Calculated properties

[PET-OMat-S (machine-learned potential)] Pt2CuIn [P4/mmm, no. 123], +1% uniaxial strain along [100]: energy relative to the unstrained structure = 0.791 meV per atom, applied uniaxial stress (σ > 0 for tension) = 1.496 GPa
[PET-MAD-S 1.6 (machine-learned potential)] Si5C3Ge2 [Imm2, no. 44]: minimum optical phonon frequency ω_min at the Γ point (imaginary modes negative) = -473.8 1/cm
[PW91] RhCoAl2 [C2/m] (remark: not the ground state): E_form = -0.47 eV atom⁻¹
[PBE] Y [P63/mmc], at 6 GPa: electronic DOS in a window of about ±0.2 eV centered on the Fermi energy = 1.876 states/eV per atom
[HSE03] PbSnO3 [P4mm, no. 99]: theoretical band-gap energy = 1.98 eV [observed: PbSnO3 (Fd-3m): band gap = 2.8 eV (powder, UV-vis diffuse reflectance)]
[PBEsol] Hf2ZrTiO8 [Pm], -1.6% uniaxial strain along [010]: unit-cell parameter a = 5.329 angstrom, unit-cell edge length b = 3.338 angstrom, unit-cell edge length c = 7.634 angstrom, calculated density = 7.891 g/cm^3, average nearest-neighbor distance ⟨d_NN⟩ = 2.022 angstrom, minimum first-shell distance around Ti = 1.945 angstrom
[PBEsol] Ag2CdSiSe4 [I-4, no. 82]: CBM effective mass = 0.10 m_e
[PBEsol] L10 FePt [P4/mmm]: unit-cell parameter a = 2.684 angstrom, unit-cell edge length c = 3.721 angstrom, calculated density = 15.55 g/cm^3, average nearest-neighbor distance ⟨d_NN⟩ = 2.657 angstrom [observed: a = 2.722, c = 3.7 Å (diffraction); FePt (tetraferroplatinum, tetragonal, P4/mmm): density = 15.16 g/cm³]
[PW91] Mg3PbF8 [Cmmm, no. 65]: theoretical band-gap energy = 3.73 eV
[PBEsol] BeGeCTe [I2_12_12_1, no. 24], +3% biaxial strain in the (010) plane: electronic DOS in a window of about ±0.2 eV centered on the Fermi energy = 0.215 states/eV per atom, energy relative to the unstrained structure = 9.598 meV per atom, average in-plane stress (σ_xx + σ_yy)/2 (tensile > 0) = 3.112 GPa
[r²SCAN] ordered Si3.5Ge0.5C3 [Cm, no. 8]: electronic DOS in a window of about ±0.4 eV centered on the Fermi energy = 0.110 states/eV per atom
[PET-OMat-S (machine-learned potential)] LaB6 [Pm-3m, no. 221], +1.5% shear strain between [110] and [001]: minimum optical phonon frequency ω_min at the Γ point (imaginary modes negative) = 160.1 1/cm
[PBEsol] NbRu2Co [P4/mmm]: B_0 = 285 GPa
[PBEsol] AgCu2Sn [Amm2], -1.5% biaxial strain in the (100) plane: theoretical band-gap energy = 0.00 eV
[r²SCAN] BaHfH6 [C2/m, no. 12] (remark: doubtful: it includes the strain energy of another functional's geometry): E_form = -0.29 eV atom⁻¹
[LDA] OsCoSb4 [P2/m], +2% biaxial strain in the (001) plane, other dimensions held: energy relative to the unstrained structure = 15.21 meV per atom, average in-plane stress (σ_xx + σ_yy)/2 (tensile > 0) = 5.759 GPa
[CHGNet 0.3.0 (machine-learned potential)] Ge3Si5 [P3m1], +2.25% shear strain between [1-100] and [0001]: energy relative to the unstrained structure = 0.368 meV per atom, shear stress = 0.218 GPa
[PBE+D3(BJ)] VPtTe4 [C2/m, no. 12]: E_form = -0.27 eV atom⁻¹
[rVV10] ZnGeN2 [P-6m2, no. 187]: E_form = 0.63 eV atom⁻¹
[PBE] AuAgZn2 [Fm-3m], +1.6% biaxial strain in the (001) plane (remark: doubtful): energy relative to the unstrained structure = -0.894 meV per atom
[PBEsol] ScTaMn4 [P-6m2, no. 187], +2.4% biaxial strain in the (0001) plane, other dimensions held: theoretical band-gap energy = 0.00 eV
[PET-OMat-S (machine-learned potential)] Ni3Ag3Sn2 [P-4m2, no. 115] (remark: without LO-TO splitting): highest-frequency Γ mode without LO–TO splitting = 196 1/cm
[r²SCAN] WMo2C3 [P-6m2, no. 187] (remark: without LO-TO splitting): highest-frequency Γ mode without LO–TO splitting = 716 1/cm
[SevenNet-0 (machine-learned potential)] SnGe2SiO8 [Immm, no. 71], +3% uniaxial strain along [001]: energy relative to the unstrained structure = 8.418 meV per atom, applied uniaxial stress (σ > 0 for tension) = 8.587 GPa
[PBE] GaAs [P6_3/mmc, no. 194]: calculated density = 6.046 g/cm^3, average nearest-neighbor distance ⟨d_NN⟩ = 2.709 angstrom, unit-cell parameter a = 3.774 angstrom, unit-cell edge length c = 6.441 angstrom, shortest Ga nearest-neighbor distance = 2.709 angstrom [observed: GaAs (F-43m): density = 5.32 g/cm³ (semi-insulating)]
[r2SCAN+rVV10] H2TeO4 [P2_12_12_1, no. 19] (remark: doubtful): directional harmonic mean hole mass ⟨1/m_h*⟩⁻¹ = 5.311 m_e
[PBEsol] MgAlLuO4 [I4mm, no. 107]: E_form = -2.56 eV atom⁻¹
[rev-vdW-DF2] SnSSe [P3m1, no. 156], +2.4% biaxial strain in the (0001) plane: energy relative to the unstrained structure = 9.842 meV per atom, average in-plane stress (σ_xx + σ_yy)/2 (tensile > 0) = 2.592 GPa
[GW (G₀W₀@PBE)] rutile GeO2, +3% biaxial strain in the (001) plane: theoretical band-gap energy = 2.82 eV [observed: unstrained GeO2 (rutile, P42/mnm): band gap = 4.68 eV]
[PW91] cubic CrN (remark: not the ground state): electronic DOS in a window of about ±0.2 eV centered on the Fermi energy = 1.223 states/eV per atom, mean magnitude of the group velocity on the Fermi surface = 2.309 10⁵ m/s, spin polarisation near the Fermi level = 63.30 %, largest local spin magnetic moment μ_spin = 1.959 μB [observed: ordered moment = 2.4 μB (for Cr, in the orthorhombic phase below the Néel point, by neutron diffraction)]
[PW91] HfTiWN3 [P3m1, no. 156]: electronic DOS in a window of about ±0.2 eV centered on the Fermi energy = 0.468 states/eV per atom
[PBE+D3(BJ)] ordered GaTe0.5Se0.5 [R3m, no. 160]: E_form = -0.42 eV atom⁻¹